| Formula | Space group | Case | Functional | Remark | Result | measured |
|---|---|---|---|---|---|---|
| Zr₃S₄Se₂ | Cm | - | rVV10 | - | atomic volume 24.1 Å^3/atom | - |
| In₃RuFe₂ | P4/mmm | - | MGGAC | - | density of states N(E) averaged over approximately E_F ± 0.2 eV 0.601 states/eV per atom; spin polarization P close to the Fermi level -37.50 %; largest single-site spin moment (m_max) 2.538 μ_B | - |
| MoMn2Si | Fm-3m | - | DFT (r2SCAN) | without LO-TO splitting | maximum zone-center phonon frequency (no LO-TO splitting) 342 cm⁻¹ | - |
| Li₄NI | P4/nmm | - | DD-r²SCANH | - | calculated smallest valence-to-conduction band gap at the same k-point 2.136 eV | - |
| GePTe₃ | R3̄ | (0001) plane strained biaxially by +3% | r²SCAN+D3(BJ) | doubtful: it relaxed to a cell whose proportions differ from the given one's by over 8%; without LO-TO splitting | maximum zone-center phonon frequency (no LO-TO splitting) 295 cm⁻¹ | - |
| Pb2TiSiO6 | P4/mmm | - | DFT-PBEsol | doubtful | average high-frequency dielectric constant 7.356; directionally averaged long-wavelength refractive index 2.712 | - |
| PtSn₃S₆Se₂ | P3m1 | +1.2% [112̄0] uniaxial strain | HSE12 | - | calculated bandgap energy 1.12 eV | - |
| Al₃GaN₄ | P3m1 | +1.5% [0001] uniaxial strain | DFT (r2SCAN) | - | energy difference ΔE with respect to the unstrained lattice 2.657 meV/atom; σ_uniaxial (tensile > 0) 5.418 GPa | - |
| tetragonal antiperovskite Li₂HOCl | - | - | PBE0 | - | calculated bandgap energy 7.81 eV | - |
| I | P2/c | +2% biaxial strain in the (001) plane, other dimensions held | DD-r²SCANH | - | calculated smallest valence-to-conduction band gap at the same k-point 1.642 eV | unstrained I (Cmce): band gap 1.3 eV |
| PdNa₂ClBr₃ | Amm2 | - | r²SCAN+SOC | - | formation energy -1.32 eV per atom | - |
| CdCuAgSiTe₄ | I4̄ | (110) plane strained biaxially by +2% | SevenNet-l3i5 (machine-learned potential) | - | energy difference ΔE with respect to the unstrained lattice 4.721 meV/atom; mean in-plane stress (negative in compression) 1.241 GPa | - |
| Ge₂Si₃C₃ | P3m1 | shear strain of +4.5% between the [112̄0] and [11̄00] directions | hybrid DFT (HSE06) | without LO-TO splitting | maximum zone-center phonon frequency (no LO-TO splitting) 832 cm⁻¹ | - |
| Cd₂BeTe₃ | P3m1 | - | rev-vdW-DF2 | - | calculated smallest valence-to-conduction band gap at the same k-point 0.965 eV | - |
| Mg₅Ti₃ | Pmmm | - | AM05 | doubtful: it includes the strain energy of another functional's geometry | formation energy 0.20 eV per atom | - |
| Pb₂SrTe₃ | Immm | - | hybrid DFT (HSE06) | - | calculated bandgap energy 1.76 eV | - |
| BSi₂P | I4̄2d | - | DFT-PBEsol | - | atomic volume 15.1 Å^3/atom | - |
| cubic perovskite BaMoO3 | Pm-3m | - | PBEsol+DMFT | - | largest paramagnetic-state d-shell local moment at long times 0.573 μ_B; largest instantaneous d-electron local moment 1.802 μ_B; quasi-particle mass in units of the bare band mass 1.592 | - |
| Pd₄Y₃LaO₁₀ | Pm | - | DFT (r2SCAN) | - | lowest zone-centre optic mode frequency (negative when imaginary) 103.9 cm⁻¹; average high-frequency dielectric constant 6.552; directionally averaged long-wavelength refractive index 2.560 | - |
| SnCuScS₃ | P2₁/m | - | HSEsol | - | calculated bandgap energy 1.37 eV | - |
| Ti₃Te | Pm3̄n | - | DFT (LDA) | - | formation energy -0.44 eV per atom | - |
| AuRb₄HCl₂ | P2/m | - | PBEsol+D3 | doubtful | harmonic mean of the directional hole effective masses 3.242 m_e | - |
| MoTa₂ | P4/mmm | - | LDA (VWN) | - | calculated bandgap energy 0.00 eV | - |
| In₂Cd₃O₆ | R3m | - | r²SCAN+D3(BJ)-ATM | - | atomic volume 14.9 Å^3/atom | - |
| Pt₃HfB | Pm3̄m | - | MACE-MPA-0 (machine-learned potential) | - | lowest zone-centre optic mode frequency (negative when imaginary) -80.33 cm⁻¹ | - |
| MgZn4Se3Te2 | Cm | - | PET-MAD-S 1.6 (machine-learned potential) | - | formation energy -0.86 eV per atom | - |
| PdRaBaO₃ | C2/c | - | DFT-PBEsol | doubtful: the cell and its end members may not have kept one structure | excess enthalpy over a mechanical mixture of Immm Ra₂PdO₃ and Immm Ba₂PdO₃ 5.367 meV/atom | - |
| NiO | R-3m | -2.25% uniaxial strain along [11-20] | LDA+U | - | atomic volume 8.2 Å^3/atom | unstrained NiO (Fm-3m): volume 9.08 Å³/atom (diffraction) |
| Ge₂S₃ | R3̄ | - | r²SCAN+rVV10 | - | lowest zone-centre optic mode frequency (negative when imaginary) 89.29 cm⁻¹ | - |
| YOI | R-3m | - | rVV10 | - | calculated bandgap energy 2.01 eV | - |
| Al₂Mo | Pmmn | - | optPBE-vdW | - | calculated bandgap energy 0.00 eV | Al2Mo (phase not stated): band gap 0 eV (metallic, no gap) |
| Co₂HfB₂ | I4/mmm | - | DFT (r2SCAN) | - | density of states N(E) averaged over approximately E_F ± 0.2 eV 0.330 states/eV per atom | - |